Calculated properties

[G0W0 with the Bethe-Salpeter equation (from r2SCAN)] monoclinic SrGe(PO4)2 in C2/c: lowest zero-momentum exciton energy EX (G0W0/BSE) = 7.03 eV, calculated exciton binding energy Eb accounted for in the optical band gap = 1.17 eV
[r2SCAN] InSn2I5 in I4/mcm: mean atomic volume = 38.8 Å^3/atom
[r2SCAN] WPd2 in Immm: calculated bandgap = 0.00 eV
[evGW0] pyrochlore Y2Ge2O7 in Fd-3m: calculated bandgap = 6.10 eV
[HSE06+D3] AgZn2InTe4 in I-42m: calculated smallest direct gap = 1.66 eV, calculated band gap with SOC = 1.38 eV, theoretical density = 6.01 g/cc, energy relative to the most stable decomposition products = 8 meV atom⁻¹
[r2SCAN+U] LiNiVO4 in P4122: bulk elastic modulus = 135 GPa
[r2SCAN+U+rVV10] monoclinic Pb2Mn3O8 in C2/m: mean atomic volume = 13.0 Å^3/atom
[r2SCAN] monoclinic FeSiB in C2/m: mean atomic volume = 10.0 Å^3/atom
[r2SCAN] tetragonal RuCu2Zn5 in I4/mmm, point defect H_i: ΔM_tot of the cell on adding one H atom = 0.00 Bohr magnetons
[r2SCAN] cubic TiW in Fd-3m, (111) facet: workfunction = 3.52 eV
[the study of adsorption in HSE06 (starting from r2SCAN+rVV10's structures)] orthorhombic Ba3AgSn3 in Imm2, (001) facet (remark: on one of two sides that nearly tie): HSE06 adsorption energy of HCOO = -2.68 eV, COOH adsorption energy minus HCOO adsorption energy with the HSE06 hybrid functional = 1.413 eV
[r2SCAN+rVV10] orthorhombic AgSbTe in Pnma, (210) facet: surface formation energy = 0.42 J/m^2
[r2SCAN] orthorhombic V2Cu in Immm: mean atomic volume = 13.2 Å^3/atom
[vdW-DF-cx] orthorhombic GeAs2 (germanium diarsenide) in Pbam: sliding energy barrier = 5.11 meV Å⁻², interlayer sliding barrier (at the harder gap if there are two) = 5.11 meV Å⁻²
[r2SCAN] Ba2Ni5Ge4 in C2/m: bulk elastic modulus = 69 GPa
[r2SCAN+U] monoclinic ordered Ca4Hg0.5Zn0.5Fe3Si8O24 in C2: enthalpy of formation = -2.89 eV/atom
[PBEsol] orthorhombic Sc2Ir3Al in Cmmm: shear elastic modulus = 97 GPa, Young's modulus = 250 GPa
[r2SCAN] monoclinic Ti3Ga4 in P2/m: theoretical density = 6.48 g/cc, energy relative to the most stable decomposition products = 9 meV atom⁻¹, atomisation energy per atom = 4.13 eV/atom, D(EF) = 0.57 per eV per atom
[r2SCAN] pyrochlore bismuth platinate: mean atomic volume = 12.9 Å^3/atom [lab value: volume 12.68 Å³/atom (diffraction)]
[r2SCAN+rVV10] L12 NbZn3: theoretical density = 8.17 g/cc, atomisation energy per atom = 3.16 eV/atom, D(EF) = 0.318 per eV per atom
[r2SCAN] GaV3O9 in C2/c: shear elastic modulus = 30 GPa, Young's modulus = 74 GPa
[r2SCAN] ZrTc2 in P63/mmc, (11-20) surface: surface formation energy = 2.63 J/m^2
[r2SCAN] cubic ordered Hf0.5Zr0.5Ru in Fm-3m, (211) facet: surface formation energy = 2.58 J/m^2
[PBEsol ΔSCF, scaled to measurement] orthorhombic La2SiO4Se in Pbcm: estimated lowest 4f→5d absorption energy of Ce³⁺ = 3.64 eV
[r2SCAN] monoclinic Ag8GaAl2 in C2/m, (51-1) facet: surface formation energy = 0.89 J/m^2
[r2SCAN] Sc4HfN5 in R-3m: theoretical density = 6.23 g/cc, atomisation energy per atom = 6.81 eV/atom, D(EF) = 0.131 per eV per atom
[r2SCAN+rVV10] hexagonal Pr3TaO4Cl6 in P63/m (remark: 4f moments left out): magnetic moment = 0.00 μB/atom
[r2SCAN+rVV10] Ba2GaSe4 in P21/c: shear elastic modulus = 17 GPa, Young's modulus = 43 GPa
[r2SCAN] monoclinic Ni5B2 in C2/c, point defect In_i: change in cell volume induced by one extra indium atom = 22.3 Å^3, ΔM_tot of the cell on adding one In atom = 0.00 Bohr magnetons
[HSE06] monoclinic MgTeO4 in P2/c: enthalpy of formation = -1.62 eV/atom
[r2SCAN] La2CuAl7 in I4/mmm: theoretical density = 4.32 g/cc, energy relative to the most stable decomposition products = -7 meV atom⁻¹, atomisation energy per atom = 4.15 eV/atom, D(EF) = 0.27 per eV per atom
[r2SCAN] orthorhombic Ba4Zn3Al in Pmm2: enthalpy of formation = -0.20 eV/atom